With PET-MAD-S 1.6 (machine-learned potential), we obtain for BiInN$_{2}$ in P4/mmm a ΔH$_{f}$ of 0.50 eV atom⁻¹.
With LAK, we obtain for IrAl$_{3}$ in R$\bar{3}$m (remark: doubtful: it includes the strain energy of another functional's geometry) a ΔH$_{f}$ of -0.39 eV atom⁻¹.
With DFT-PBEsol, we obtain for Ge2BiSb3S8 in C222 a ΔH$_{f}$ of -0.22 eV atom⁻¹.
With DFT (LDA), we obtain for TiTaC$_{2}$ in P4/mmm a ΔH$_{f}$ of -0.87 eV atom⁻¹.
Calculations on Zr$_{2}$Y in R$\bar{3}$m with PET-MAD-S 1.6 (machine-learned potential) yield a ΔH$_{f}$ of 0.08 eV atom⁻¹.
With optB88-vdW, we obtain for ZrTiS$_{2}$Se$_{2}$ in P3m1 a ΔH$_{f}$ of -1.53 eV atom⁻¹.
With DFT-PBE, we obtain for Nd2NiB10 in Pbam a ΔH$_{f}$ of -0.53 eV atom⁻¹.
Calculations on ZrSiC$_{2}$ in P6$_{3}$mc with DFT (LDA) (remark: doubtful: it includes the strain energy of another functional's geometry) yield a ΔH$_{f}$ of 0.04 eV atom⁻¹.
With DFT (LDA), we obtain for KTiAsCl2 in P-6m2 (remark: doubtful: it includes the strain energy of another functional's geometry) a ΔH$_{f}$ of -1.29 eV atom⁻¹.
With DFT-PBEsol, we obtain for TiRh in R$\bar{3}$m a ΔH$_{f}$ of -0.48 eV atom⁻¹. As measured, TiRh (phase not stated) has a formation enthalpy of -143 kJ/mol (calorimetry at 1400 K, high-temperature mixing calorimetry).
Calculations on TaW$_{2}$ in I4/mmm with PET-MAD-S 1.6 (machine-learned potential) yield a ΔH$_{f}$ of -0.08 eV atom⁻¹.
With PET-OMat-S (machine-learned potential), we obtain for Ir11Ni in P-6m2 a ΔH$_{f}$ of 0.08 eV atom⁻¹.
Calculations on HfZrSi$_{2}$O$_{8}$ in I$\bar{4}$ with DFT (LDA) yield a ΔH$_{f}$ of -3.60 eV atom⁻¹.
Calculations on tungsten carbide (WC) in P6$_{3}$mc with DFT-r2SCAN yield a ΔH$_{f}$ of 0.45 eV atom⁻¹. In the lab, WC (hexagonal, P-6m2) shows a formation enthalpy of -38.1 kJ/mol, or -0.197 eV/atom (298 K, error above 10%).
With DFT (LDA), we obtain for dititanium nitride (Ti$_{2}$N) in P$\bar{3}$m1 a ΔH$_{f}$ of -1.58 eV atom⁻¹. Experiment gives Ti2N (P42/mnm) a formation enthalpy of -397.4 kJ/mol (handbook value quoted as experimental).
Calculations on Pt$_{2}$GeSi in Pmn2$_{1}$ with WC (remark: doubtful: it includes the strain energy of another functional's geometry) yield a ΔH$_{f}$ of -0.59 eV atom⁻¹.
Calculations on Ti4NbN5 in R-3m with MACE-MPA-0 (machine-learned potential) yield a ΔH$_{f}$ of -1.63 eV atom⁻¹.
Calculations on VSnSe$_{4}$ in P2/m with PBE+D3(BJ) yield a ΔH$_{f}$ of -0.45 eV atom⁻¹.
With DFT (LDA), we obtain for nickel cobalt sulfide (NiCo$_{2}$S$_{4}$) in C2/m (remark: doubtful: it includes the strain energy of another functional's geometry) a ΔH$_{f}$ of -0.59 eV atom⁻¹.
Calculations on Hf$_{2}$Zr$_{2}$C$_{3}$N in R3m with SCAN (remark: doubtful: it includes the strain energy of another functional's geometry) yield a ΔH$_{f}$ of -1.35 eV atom⁻¹.
Calculations on chromium vanadate (CrVO$_{4}$) in Pmn2$_{1}$ with DFT-r2SCAN (remark: doubtful: it includes the strain energy of another functional's geometry) yield a ΔH$_{f}$ of -2.35 eV atom⁻¹.
With DFT (LDA), we obtain for SnGe in P63mc (remark: doubtful: it includes the strain energy of another functional's geometry) a ΔH$_{f}$ of 0.05 eV atom⁻¹.
With DFT-PBEsol, we obtain for CdHgZn$_{2}$Se$_{4}$ in P3m1 a ΔH$_{f}$ of -0.50 eV atom⁻¹.
Calculations on In$_{2}$NP in R$\bar{3}$m with DFT (LDA) yield a ΔH$_{f}$ of 0.13 eV atom⁻¹.